DFT results

* As1 N1 Y2 (space group P4/mmm, no. 123), 10 GPa: LDA (remark: without LO-TO splitting) highest phonon wavenumber at q = 0 (without LO–TO splitting) 337 cm⁻¹
* Bi1 Ga1 O2 S1 (space group P4mm, no. 99): MACE-MPA-0 (machine-learned potential) lowest optical phonon frequency at Γ (imaginary shown as negative) 98.42 cm⁻¹
* Cr5 Ga2 Hf1 (space group P-4m2, no. 115): LDA calculated band gap 0.0 eV
* Ba2HfSe4 (space group I4/mmm), +1% biaxial strain in the (001) plane: HSE06 (remark: without LO-TO splitting) highest phonon wavenumber at q = 0 (without LO–TO splitting) 218 cm⁻¹
* delafossite silver aluminate (space group R-3m, no. 166), (10-10) biaxial strain, ε = -1.5%: GW (G0W0@HSE06) calculated band gap 3.4 eV [experiment: unstrained AgAlO2 (R-3m): optical gap 3.6 eV (powder, diffuse reflectance)]
* Mo1 Te6 Ti1 Zr1 (space group R3, no. 146): rVV10 V/N 29 A^3/atom
* Ba2NaO3 (space group Immm): vdW-DF3-opt2 V/N 19 A^3/atom
* Bi1 O6 Sb1 Sr1 (space group P312, no. 149): PET-OMat-S (machine-learned potential) V/N 16 A^3/atom
* As2 Pt2 Sr1 (space group I4/mmm, no. 139): PBEsol ρ(300 K) 25 μΩ·cm
* NiSi2 (space group Fm-3m), -1% biaxial strain in the (001) plane: PBEsol+DMFT largest paramagnetic-state d-shell local moment at long times 0.000 μ_B, largest instantaneous d-shell magnetic moment 0.972 μ_B, quasiparticle mass enhancement 1/Z 1.061
* In1 Mn1 (space group P6/mmm, no. 191), under uniaxial strain of -2% in the [11-20] direction: HSE06 V/N 22 A^3/atom
* Mo1 P4 Ta1 W2 (space group Pmm2, no. 25): PET-MAD-S 1.6 (machine-learned potential) V/N 15 A^3/atom
* Lu1 O3 Sb1 (space group R3m, no. 160): MACE-MPA-0 (machine-learned potential) ΔEf -2.6 eV per atom
* Hf1 Mg1 N2 (space group R-3m, no. 166): M06 calculated min. direct gap 4.323 eV
* PtZn2Au (space group P4/mmm): WC (remark: doubtful: it includes the strain energy of another functional's geometry) energy of mixing ΔE_mix (reference states: PtAu3 and PtZn3, both in space group P4/mmm) -247.8 meV per atom
* O8 Pb2 Ti3 (space group C2/m, no. 12), (010) biaxial strain, ε = +0.5%: PBEsol strain energy Es 0.321 meV per atom, avg. in-plane stress (+ = tension) 0.751 GPa
* ordered Ba0.5Sr0.5O2 (space group Cmmm, no. 65), (100) biaxial strain, ε = +1%: PBEsol strain energy Es 1.210 meV per atom, avg. in-plane stress (+ = tension) 1.573 GPa
* Cu1 Ru1 Zr4 (space group Cmmm, no. 65), (100) biaxial strain, ε = +0.5%: HSE06 lowest optical phonon frequency at Γ (imaginary shown as negative) 107.0 cm⁻¹
* O2 Pd1 Rb2 (space group Immm, no. 71): MN15-L hole effective mass mh* harmonically averaged over directions 1.776 m0
* Ac1 F2 I1 (space group P-3m1, no. 164), under uniaxial strain of -2.4% in the [1-100] direction: optB86b-vdW V/N 24 A^3/atom
* Pb3Hg2SeTe4 (space group R-3m): MACE-MPA-0 (machine-learned potential) elastic stiffness c11 39.96 GPa, elastic stiffness c12 50.30 GPa, elastic stiffness c13 32.09 GPa, elastic stiffness c33 58.72 GPa, elastic stiffness c44 -14.42 GPa
* Co1 Ni1 Se2 (space group R-3m, no. 166): PBEsol ΔEf 0.0 eV per atom
* Cu1 Hf1 Zn1 Zr1 (space group P4mm, no. 99): PBEsol elastic stiffness c13 116.5 GPa, elastic stiffness c33 146.9 GPa, elastic stiffness c44 55.40 GPa, Drude ħω_p (rms average over x, y and z) 3.866 eV, intraband plasma energy for polarisation parallel to the basal plane 3.802 eV, ħω_p,c 3.991 eV
* MgGeN2 (space group R-3m), +1.5% biaxial strain in the (10-10) plane: r²SCAN length of lattice vector c 15.09 angstrom, D_calc 5.388 g/cc, ⟨dNN⟩ 2.065 angstrom, shortest Ge–neighbor distance in the first coordination shell 2.021 angstrom, longest Ge–neighbour distance in the first coordination sphere 2.062 angstrom, strain perpendicular to the (10-10) plane -0.581 % [experiment: unstrained MgGeN2 (Pna21): density 4.41 g/cm³ (X-ray density, X-ray powder diffraction)]
* Al2 Ir1 V1 (space group P4/mmm, no. 123): PET-OMAD-S (machine-learned potential) ΔEf -0.4 eV per atom
* Cu1 Ni1 Rh1 Ti1 (space group Pmmm, no. 47), cell parameters taken from HfRhNiCu: MACE-MPA-0 (machine-learned potential) lowest optical phonon frequency at Γ (imaginary shown as negative) 130.6 cm⁻¹
* ordered Ge0.5Sn0.5S1.5Te0.5 (space group P3m1, no. 156), (0001) biaxial strain, ε∥ = -1.5%, ε⊥ = 0: rVV10 lowest optical phonon frequency at Γ (imaginary shown as negative) 25.66 cm⁻¹
* Mo1 S6 Ta1 Ti1 (space group P3m1, no. 156): rVV10 V/N 19 A^3/atom
* Nb1 Pd2 Zr3 (space group P4/mmm, no. 123): r²SCAN-L electronic density of states near the Fermi level (within about 0.2 eV) 1.183 states/eV per atom
* Ru2AlSi (space group Fm-3m), +1% uniaxial strain along [110]: PET-OMat-S (machine-learned potential) lowest optical phonon frequency at Γ (imaginary shown as negative) 180.9 cm⁻¹
* Fe2 Mn1 (space group Cmcm, no. 63): MEAM (force field) shear modulus (VRH average) 42.02 GPa, Hill-averaged Young's modulus 115.3 GPa, VRH Poisson's ratio 0.372, longitudinal wave velocity of the polycrystalline aggregate 5.162 km/s, transverse acoustic velocity vT in polycrystalline form 2.334 km/s, Debye temperature from elastic constants 342.6 K
* Au1 Cs3 Rb2 Sb2 (space group R-3m, no. 166): r²SCAN V/N 43 A^3/atom